First-principles data

At the r2SCAN meta-GGA level, Th8Al4H11 (space group P-42m, #111) shows a small-sphere absorption in water over the 400–700 nm range of 20 μm²/μm³ and a small-sphere absorption in water over the 700–1350 nm range of 4.5 μm²/μm³.
According to r²SCAN + spin-orbit coupling, CuZn2SbSe4 (space group I-42m, #121) has a spin splitting of the valence band of 9 meV, a conduction band spin-splitting energy of 85 meV and a CB spin-splitting coefficient α of 0.98 eV Å.
According to r²SCAN+rVV10, C20H8N2S4 (space group P21, #4) has a mean atomic volume of 11.7 A^3/atom. Experimentally, it has a volume of 12.16 Å³/atom (298 K, diffraction).
According to r2SCAN meta-GGA, La4Ag3Ga (space group P4/mmm, #123) has a main component Vzz of the EFG tensor at Ga of -4.28 ×10²¹ V/m², a Ga quadrupolar asymmetry parameter ηQ of 0.00, a modulus of the gallium nuclear quadrupole coupling e²Qq/h of 17.7 MHz and a frequency of the uppermost Ga NQR line of 8.85 MHz.
At the r2SCAN meta-GGA level, Y3Co2In3 (space group Amm2, #38) shows an average Bader volume of Y of 16.4 Å^3, an average Bader volume of Co of 22.0 Å^3 and an average Bader volume of In of 29.0 Å^3.
According to r2SCAN meta-GGA, K4SrNp3O12 (space group Im-3m, #229) has a NN Np–O separation of 1.91 angstrom, a NN Sr–O separation of 2.41 angstrom and a NN K–O separation of 3.05 angstrom.
At the r2SCAN meta-GGA level, Ti2PdZn8 (space group C2/m) shows a shear elastic modulus of 42.9 GPa, a Young's modulus of 114 GPa, a ν of 0.33, a mass per unit volume of 7.56 g/cc, a B of 113 GPa and a universal anisotropy index A^U of 2.1.
According to r2SCAN meta-GGA, LaNi3Zn2 (space group P6/mmm, #191) has a λ_dip (reflectance) of 450 nm and a dip reflectance of 46 %.
At the r2SCAN meta-GGA level, ScZr2Ag6 (space group R-3m) shows a scandium 3d occupation number per atom of 1.9, a band center ε_3d − EF of occupied Sc states of -1.58 eV, a zirconium 4d occupation number per atom of 3.2, a band center ε_4d − EF of occupied Zr states of -1.65 eV, a silver 4d occupation number per atom of 9.8 and a band center ε_4d − EF of occupied Ag states of -5.04 eV.
At the r2SCAN meta-GGA level, YSc3Pd4 (space group P4/mmm, #123) shows an interband ε2 averaged over 800–2500 nm of 10.
According to r2SCAN meta-GGA, Li2V(AsO4)(CO3) (space group P21/m, #11) has an average electron effective mass of 8.20 mₑ.
According to r2SCAN meta-GGA, Pd8AuSi2 (space group Immm) has a mean atomic volume of 14.9 A^3/atom.
At the r²SCAN+U level, CdNp2F11 (space group Ibam, #72) shows an average Bader volume of Cd of 13.7 Å^3, an average Bader volume of Np of 15.4 Å^3 and an average Bader volume of F of 15.2 Å^3.
At the r2SCAN meta-GGA level, Sc2AgAl (space group Fm-3m, #225) shows a shear elastic modulus of 41.0 GPa, a Young's modulus of 106 GPa, a ν of 0.29, a mass per unit volume of 4.67 g/cc, a B of 85.1 GPa and a universal anisotropy index A^U of 1.8.
At the r²SCAN+rVV10 level, Cs2PaI4Br2 (space group C2/m, #12) shows a net spin moment of 0.00 μB per atom.
According to r2SCAN meta-GGA, Ca2Zn2Si3 (space group Cmcm, #63) has an elastic stiffness C11 of 96.1 GPa, an elastic stiffness C12 of 35.2 GPa, an elastic stiffness C13 of 51.9 GPa, an elastic stiffness C22 of 165 GPa, an elastic stiffness C23 of 31.8 GPa and an elastic stiffness C33 of 142 GPa.